Fe3Pd in Fm-3m; DFT (PBE); minimum plasma frequency over all directions 5.31 eV; largest plasma energy ħω_p along any direction 5.31 eV; rms Fermi velocity 4.00 10⁵ m/s; resistivity scaling figure of merit ρ_0 × λ 9.6 10⁻¹⁶ Ω m²; ρλ along the best axis 9.6 10⁻¹⁶ Ω m²; highest ρλ among the transport axes 9.6 10⁻¹⁶ Ω m²
HgCrF8 in R-3; r2SCAN+rVV10; ΔH_f -1.94 eV atom⁻¹
lanthanum monoxide in P4/nmm; phonons alone in r2SCAN, at 300 K; electron mean free path λ at 300 K (r2SCAN) 9.4 nm
K6NaAuSe3 in P63mc; a learned potential, Reuss's bound at 300 K, on a structure that the potential relaxed and DFT didn't; MLIP-predicted bulk modulus (Reuss average) at 300 K 13.5 GPa
silver zinc tin sulfide in Pna21; r2SCAN+rVV10; magnetic moment per atom 0.00 μB/atom
Pb2SeBr2 in P-3m1, carriers: electrons; PBEsol, with HSE06's band energies; proportion of the resistance to electron transport arising from acoustic phonon modes 0.0 %; electron density-of-states effective mass (HSE06) 0.41 mₑ
Hg2O in P-1, temperature: 600, doping: 20; scattering in proportion to the density of states in r2SCAN with spin-orbit coupling; n-type Seebeck coefficient S (n = 10²⁰ cm⁻³, T = 600 K, scattering rate ∝ DOS) -109 μV K⁻¹; S (p = 10²⁰ cm⁻³, T = 600 K, τ⁻¹ ∝ DOS) 292 μV K⁻¹
Li4Mg2AlSi in P-4m2; DFT (PBEsol); phonon-limited electrical resistivity at 300 K in the lowest-resistivity direction 11.78 micro-ohm cm; ratio of the largest to the smallest principal resistivity 1.48; ρ_ph(77 K) from Ziman's resistivity formula 1.56 micro-ohm cm; temperature coefficient of the phonon-limited resistivity at 300 K 0.39 % per K; electron momentum relaxation time at 300 K (Drude model) 20.2 fs; PBEsol plasma energy 4.28 eV
Nb2Cd in Fmmm; r2SCAN+rVV10; mass density 8.91 g/cm3; cohesive energy 4.91 eV atom⁻¹; density of states at the Fermi energy 0.707 per eV per atom
gallium(II) selenide in P-6m2; r2SCAN+rVV10, averaged at 300 K; average hole effective mass 0.38 mₑ; vs experiment: hole mass 1.1 m_e (epsilon (AB stacking), in the basal plane, 85 K, ARPES)
Cs2TlBiF6 in Fm-3m; DFT (r2SCAN); ε_∞ 2.74; wavenumber of the lowest optical phonon at the Γ point -71 cm-1; highest phonon frequency at Γ with the non-analytical term correction 457 cm-1
RbSeO2F in P21/m; G₀W₀@r2SCAN; calculated E_g,dir − E_g (G0W0, no excitonic effects) 0.01 eV